As measured, CdS (zincblende, F-43m) at ambient pressure has a band gap of 2.4 eV (300 K, direct). WC gives hexagonal cadmium sulfide (P6_3mc) (at 1 GPa) a calculated lowest direct band-gap energy E_dir of 0.944 eV. Measurements on BN (hexagonal (layered), P63/mmc) find a smallest direct gap of 6.42 eV (film, 300 K, photocurrent excitation spectroscopy). GW (G0W0 from PBE) predicts that orthorhombic boron nitride (Fmm2) (uniaxial strain ∥ [010]: +2%) has a calculated lowest direct band-gap energy E_dir of 6.271 eV. vdW-DF-cx gives monoclinic TaMoS4 (Pm) a volume of 17.9 Å³/atom. GFN1-xTB (tight binding) predicts that HfPbSi4N8 (Pm) (remark: doubtful) has a hole eff. mass (directional harmonic avg.) of 1.881 m_0. PET-OMat-S (machine-learned potential) predicts that cubic CsRbGeI6 (F-43m) has a volume of 44.7 Å³/atom. CHGNet 0.3.0 (machine-learned potential) predicts that zinc-blende BP (F-43m) (-2% uniaxial strain along [110]) has an elastic strain energy of 0.895 meV per atom and an axial stress under uniaxial loading (tensile positive) of -1.154 GPa. Stillinger-Weber (force field) predicts that Hg5Se4Te (I-4m2) (+1% uniaxial strain along [001]) (remark: without LO-TO splitting) has a maximum zone-center phonon frequency (no LO-TO splitting) of 213 1/cm. PBE+D3(BJ) predicts that MoSTe (P63mc) has a calculated lowest direct band-gap energy E_dir of 1.298 eV. PET-OMAD-S+D3(BJ) (machine-learned potential) predicts that monoclinic YGa2AlN4 (Pm) has a bulk modulus B of 162 GPa. DFT (PBEsol) predicts that trigonal SnCd2Se2Te (P-3m1) has a ΔH_f of -0.40 eV atom⁻¹. DFT (PBE) predicts that tetragonal YNi4Zn4Al4 (I4/mmm) has a ΔH_f of -0.45 eV atom⁻¹. Experimentally, RbAlO2 (Fd-3m) has a volume of 15.47 Å³/atom (diffraction). PET-MAD-S 1.6 (machine-learned potential) predicts that RbAlO2 (Fd-3m) has a volume of 16.1 Å³/atom.